Calculated properties

orthorhombic CSi7 (Amm2, no. 38), ε_biax = +2.4% in the (100) plane | GFN1-xTB (tight binding) | atomic volume: 20 Å³ per atom
cubic AlWCo4 (F-43m, no. 216) | PBEsol | atomic volume: 11 Å³ per atom
tetragonal SnHfO4 (P-42_1m, no. 113) | SevenNet-l3i5 (machine-learned potential) | atomic volume: 13 Å³ per atom
orthorhombic In5P2As3 (Imm2, no. 44), ε_biax = +2% in the (010) plane | PET-MAD-S 1.6 (machine-learned potential) | atomic volume: 28 Å³ per atom
rock-salt ZrN (Fm-3m) | r2SCAN | atomic volume: 12 Å³ per atom; vs experiment: volume 11.99 Å³/atom (diffraction)
Ag3Cd (P63/mmc) | PET-MAD-S 1.6 (machine-learned potential) | atomic volume: 18 Å³ per atom
cubic Pb2SSe (Fd-3m, no. 227) | PET-MAD-S 1.6 (machine-learned potential) | atomic volume: 28 Å³ per atom
monoclinic RuCo2NiSi8 (Cm, no. 8) | PET-OMAD-S (machine-learned potential) | atomic volume: 13 Å³ per atom